Calculated properties

According to r²SCAN, BaSrCuO2Se (No. 139) has an average DOS within approximately ±0.4 eV of the Fermi level of 0.321 states/eV per atom. According to GGA-PBEsol, PbCdO2 (No. 62) (at 8 GPa) has an average volume per atom of 14.6 Å³ per atom. According to GGA-PBEsol, La2GaAl2Ge (No. 187) (+1% biaxial strain in the (0001) plane, other dimensions held) has a wavenumber of the lowest-lying optical phonon at the Brillouin zone centre (negative if imaginary) of 46.19 cm^-1. At the r²SCAN+SOC level, LaTiPd2 (P4/mmm) (on the lattice of LaScPd2) (remark: doubtful) shows a mean magnitude of the group velocity on the Fermi surface of 3.206 10⁵ m/s. According to SevenNet-l3i5 (machine-learned potential), anti-NiAs-type niobium nitride (+0.8% uniaxial strain along [0001]) has an average volume per atom of 11.0 Å³ per atom. Measurements on unstrained NbN (P63/mmc) find a volume of 10.55 Å³/atom (diffraction). At the PET-OMAD-S+D3(BJ) (machine-learned potential) level, ε-indium monoselenide shows an average volume per atom of 27.3 Å³ per atom. According to AM05, AlPt (No. 123) has an average DOS within approximately ±0.2 eV of the Fermi level of 0.335 states/eV per atom. According to vdW-DF-C09, Sc3InN4 (I4/mmm) (-1% uniaxial strain along [001]) has a calculated direct band gap of 0.635 eV. According to HSE, Sc2TiS4 (No. 65) (remark: doubtful: a missing or small moment may come from starting with too little spin, or none) has an average DOS within approximately ±0.2 eV of the Fermi level of 0.355 states/eV per atom. According to GFN1-xTB (tight binding), Ga2AlPAs2 (No. 156) has an average volume per atom of 22.8 Å³ per atom. According to GGA-PBEsol, NbGaBr6 (No. 148) (remark: without LO-TO splitting) has an ω_max(Γ) of 205 cm^-1. According to r²SCAN, WNbS2Se2 (No. 187) (on the lattice of WVS2Se2) has a calculated bandgap energy of 0.00 eV. At the HSE level, ZrPtGe2 (No. 129) (on the lattice of ZrCoGe2) shows a calculated bandgap energy of 0.00 eV. At the rVV10 level, AgHS (Aem2) (remark: without LO-TO splitting) shows an ω_max(Γ) of 2396 cm^-1. At the PET-OMat-S (machine-learned potential) level, Ba4MgTe5 (I4/mmm) shows a stiffness matrix element C44 of 12.57 GPa, a ν_VRH of 0.231, an aggregate compressional wave velocity V_P of 3.296 km/s, an aggregate shear-wave velocity V_S of 1.948 km/s and a Debye temperature Θ_D from the average sound velocity of 185.4 K. At the r²SCAN+D3(BJ)-ATM+SOC level, CsMgAgS2 (No. 67) (-1.5% biaxial strain in the (010) plane) shows a strain energy of 2.092 meV/atom and an average in-plane normal stress (+ tensile, − compressive) of -0.848 GPa. According to PET-OMAD-S (machine-learned potential), Nb6RuIr (Pm-3) has a ΔH_f of -0.30 eV atom⁻¹. According to HSE, silicon carbide (SiC) (No. 24) (+0.5% biaxial strain in the (001) plane) has a calculated bandgap energy of 0.17 eV. In the lab, unstrained SiC (α, P63mc) shows a band gap of 3.03 eV. At the r²SCAN+rVV10 level, RbVOBr3Cl (No. 1) shows a wavenumber of the lowest-lying optical phonon at the Brillouin zone centre (negative if imaginary) of 56.29 cm^-1. According to PET-OMAD-S (machine-learned potential), rock-salt HgO (Fm-3m) has an average volume per atom of 14.1 Å³ per atom. Measurements on HgO (Imm2) find a volume of 16.13 Å³/atom (diffraction). According to GLLB-SC, Ti2Si3C5 (No. 156) has a calculated bandgap energy of 2.05 eV. According to r²SCAN+SOC, Zr6C2O (No. 162) has an average DOS within approximately ±0.2 eV of the Fermi level of 0.880 states/eV per atom. According to r²SCAN+rVV10, ZnPb2I6 (C2/m) has an average electron effective mass of 0.47 m_0. According to GGA-PBEsol, ZrRuZn2 (P4/mmm) has a ΔH_f of -0.24 eV atom⁻¹.